DFT results

* Ta3MnRu2, (110) film, ≈9 Å thick, Mn → Ti substitution at the outermost Mn sites: DFT (PBEsol) (remark: doubtful) density of states within about 0.2 eV of the Fermi energy 1.019 states/eV per atom
* orthorhombic Tb2Co2Al (Immm): r2SCAN meta-GGA (remark: doubtful) density of states within about 0.2 eV of the Fermi energy 1.301 states/eV per atom, spin polarisation of the electronic states near the Fermi level -37.06 %, maximum local spin moment 6.041 Bohr magnetons [expt.: ordered moment = 8.86 μB (for Tb, give or take 0.15, at 2 K, by neutron diffraction, on a polycrystal)]
* orthorhombic Sc3Pt2Al (Immm), (100) slab, 5.3 Å thick film: vdW-DF3-opt1 density of states within about 0.2 eV of the Fermi energy 0.855 states/eV per atom
* monoclinic Ag8In3 (C2/m), (100) slab, 9.0 Å thick film: DFT-LDA (remark: doubtful) density of states within about 0.2 eV of the Fermi energy 0.407 states/eV per atom
* tetragonal BaPt4Si4 (I4/m): MS0 density of states within about 0.2 eV of the Fermi energy 0.238 states/eV per atom
* rhombohedral Ti2CuAl4 (R3m): DFT (PBEsol) density of states within about 0.2 eV of the Fermi energy 0.781 states/eV per atom
* LaNiCuSi2, (100) film, ~8 Å thick, indexed on the ordered crystal's axes, outermost Cu replaced by Zn: r2SCAN meta-GGA density of states within about 0.2 eV of the Fermi energy 0.456 states/eV per atom
* monoclinic Zr3InC (C2/m): r2SCAN+SOC density of states within about 0.2 eV of the Fermi energy 0.409 states/eV per atom
* HfAuCuIn (F-43m), (110) surface, 6.9 Å film: r2SCAN meta-GGA density of states within about 0.2 eV of the Fermi energy 0.683 states/eV per atom
* tetragonal Sr2Pt4Si3 (I-4m2), (100) slab, 6.2 Å thick film: HSEsol density of states within about 0.2 eV of the Fermi energy 0.490 states/eV per atom
* LaPt2ZnSi (P4/nmm): r2SCAN+SOC density of states within about 0.2 eV of the Fermi energy 0.673 states/eV per atom
* alpha-NaHg, (001) slab, 10.3 Å thick film: DFT (PBEsol) density of states within about 0.2 eV of the Fermi energy 0.356 states/eV per atom
* hexagonal Mg3Y3IrPt2 (P-62m), (10-10) slab, 18.9 Å thick film: HISS density of states within about 0.2 eV of the Fermi energy 0.530 states/eV per atom
* monoclinic CaIrB (C2/m), (100) slab, 10.5 Å thick film: DFT-LDA density of states within about 0.2 eV of the Fermi energy 0.320 states/eV per atom
* monoclinic AuIn6Bi2 (P2/m): r2SCAN meta-GGA density of states within about 0.2 eV of the Fermi energy 0.407 states/eV per atom
* tetragonal V3Cr5 (P4/mmm), (110) slab, 6.1 Å thick film: r2SCAN+rVV10 density of states within about 0.2 eV of the Fermi energy 1.192 states/eV per atom
* tetragonal ZrTiCu (I4mm), (110) slab, 8.6 Å thick film: r2SCAN meta-GGA density of states within about 0.2 eV of the Fermi energy 1.303 states/eV per atom
* Ge3Se4 (C2/m), (110) surface, 7.1 Å film: DFT-LDA density of states within about 0.2 eV of the Fermi energy 0.344 states/eV per atom
* IrRh2 (I41/amd), (001) surface, 22.8 Å film: r2SCAN meta-GGA density of states within about 0.2 eV of the Fermi energy 1.267 states/eV per atom
* tetragonal Hf3Mn2Pd (P4/mmm), (110) slab, 4.5 Å thick film: HSEsol density of states within about 0.2 eV of the Fermi energy 0.425 states/eV per atom, spin polarisation of the electronic states near the Fermi level 22.04 %, maximum local spin moment 3.752 Bohr magnetons
* rhombohedral NiSnBi (R-3m), (11-20) slab, 8.5 Å thick film: HSE12s (remark: doubtful) density of states within about 0.2 eV of the Fermi energy 0.327 states/eV per atom
* Pt2B (Fddd), (010) surface, 10.7 Å film: DFT (PBEsol) density of states within about 0.2 eV of the Fermi energy 0.379 states/eV per atom
* trigonal HfTi2Se6 (P-31m): rVV10 density of states within about 0.2 eV of the Fermi energy 0.274 states/eV per atom, G_VRH 22.66 GPa, polycrystalline Young's modulus (Hill) 56.55 GPa, elastic modulus C11 108.2 GPa, elastic modulus C12 26.24 GPa, elastic modulus C13 15.15 GPa
* triclinic FeCo4Ni7 (P-1), (001) slab, 12.0 Å thick film: HSE06 hybrid DFT density of states within about 0.2 eV of the Fermi energy 0.185 states/eV per atom, spin polarisation of the electronic states near the Fermi level 1.53 %, maximum local spin moment 3.360 Bohr magnetons
* D019 Ti3Sn (P63/mmc), (10-10) surface, 10.1 Å film: r2SCAN+SOC density of states within about 0.2 eV of the Fermi energy 1.356 states/eV per atom
* tetragonal TiWN (I41md): DFT-LDA density of states within about 0.2 eV of the Fermi energy 0.543 states/eV per atom
* tetragonal CrN (chromium nitride) (I4/m): HSE06 hybrid DFT density of states within about 0.2 eV of the Fermi energy 0.460 states/eV per atom
* tetragonal HfPt8 (I4/mmm): vdW-DF2 density of states within about 0.2 eV of the Fermi energy 0.916 states/eV per atom
* hexagonal La2NiCuGe2 (P-6m2): r2SCAN+rVV10 density of states within about 0.2 eV of the Fermi energy 0.566 states/eV per atom
* Ag5Sn, (010) film, ~9 Å slab cut parallel to {110} of the cubic parent structure, with Cu occupying the outermost Ag sites: r2SCAN meta-GGA density of states within about 0.2 eV of the Fermi energy 0.209 states/eV per atom
* ScRhCoSi2 (I-4m2): r2SCAN meta-GGA density of states within about 0.2 eV of the Fermi energy 0.425 states/eV per atom
* orthorhombic YZn2Sn2 (Cmcm), (001) slab, 8.6 Å thick film: optPBE-vdW density of states within about 0.2 eV of the Fermi energy 0.595 states/eV per atom